Calculated properties

AuLi2AsS4 (P-42m, No. 111) / r²SCAN (remark: doubtful: it includes the strain energy of another functional's geometry) / formation energy from the elements -0.60 eV per atom
Nb4AsP3 (C2, No. 5) / PBE (remark: doubtful: it includes the strain energy of another functional's geometry) / formation energy from the elements -0.93 eV per atom
In3PAs2 (I-4m2, No. 119) / r²SCAN (remark: doubtful: it includes the strain energy of another functional's geometry) / formation energy from the elements -0.39 eV per atom
tantalum gallium silicide (TaGaSi) (P3_212, No. 153) / PBEsol / formation energy from the elements -0.35 eV per atom
CoAl2 intermetallic (P-3m1, No. 164) / PBEsol / formation energy from the elements -0.22 eV per atom
Cu2HgSnS4 (I-42m) / PBEsol / formation energy from the elements -0.33 eV per atom
Ga5SbSe2Te7 (P3m1, No. 156) / r²SCAN+D3(BJ) / formation energy from the elements -0.24 eV per atom
zirconium titanium niobium nitride (ZrTi2Nb2N5) (Imm2, No. 44) / r²SCAN (remark: doubtful: it includes the strain energy of another functional's geometry) / formation energy from the elements -1.60 eV per atom
TaSbS5 (I4mm, No. 107) / LDA (remark: doubtful: it includes the strain energy of another functional's geometry) / formation energy from the elements -0.25 eV per atom
AuAg3In4 intermetallic (P3m1, No. 156) / rSCAN (remark: doubtful: it includes the strain energy of another functional's geometry) / formation energy from the elements 0.01 eV per atom
Ga2AlSbAs2 (Cm, No. 8) / vdW-DF-cx / formation energy from the elements -0.28 eV per atom
Al5InN6 (P2/m) / PET-MAD-S 1.6 (machine-learned potential) / formation energy from the elements -1.12 eV per atom
HfTa3O8 (Cmmm) / MACE-MPA-0 (machine-learned potential) / formation energy from the elements -2.81 eV per atom
barium strontium ruthenium oxide (BaSrRu2O6) (Imm2, No. 44) / PBE (remark: doubtful: it includes the strain energy of another functional's geometry) / formation energy from the elements -1.75 eV per atom
niobium pentoxide (Pmm2, No. 25) / AM05 (remark: doubtful: it includes the strain energy of another functional's geometry) / formation energy from the elements -2.57 eV per atom; vs expt.: Nb2O5 (phase not stated): formation enthalpy = -462.96 kcal/mol (298 K)
PbSnO2Se (I4mm, No. 107) / SevenNet-0 (machine-learned potential) / formation energy from the elements -0.92 eV per atom
AgO (P42/mmc) / r²SCAN+rVV10 (remark: doubtful: it includes the strain energy of another functional's geometry) / formation energy from the elements -0.22 eV per atom; vs expt.: AgO (P21/c): formation enthalpy = -12 kJ/mol, or -0.063 eV per atom (at 298 K)
Sn4S5Se3 (Cm, No. 8) / PBE (remark: doubtful: it includes the strain energy of another functional's geometry) / formation energy from the elements -0.35 eV per atom
strontium tin niobium oxide (Sr2SnNbO6) (P4/mmm, No. 123) / RPBE (remark: doubtful: it includes the strain energy of another functional's geometry) / formation energy from the elements -2.28 eV per atom
ScSnSe2I (I-4m2) / r²SCAN (remark: doubtful: it includes the strain energy of another functional's geometry) / formation energy from the elements -1.03 eV per atom
Mg2PCl (R3m, No. 160) / r²SCAN+D3(BJ) / formation energy from the elements -1.01 eV per atom
Sb2RuFeO6 (R3, No. 146) / vdW-DF-C09 (remark: doubtful: it includes the strain energy of another functional's geometry) / formation energy from the elements -1.30 eV per atom
hafnium zirconium titanium silicide (HfZrTi2Si4) (Pmm2, No. 25) / MACE-MPA-0 (machine-learned potential) / formation energy from the elements -0.53 eV per atom
scandium indium nitride (ScInN2) (Cm, No. 8) / PW91 (remark: doubtful: it includes the strain energy of another functional's geometry) / formation energy from the elements -0.83 eV per atom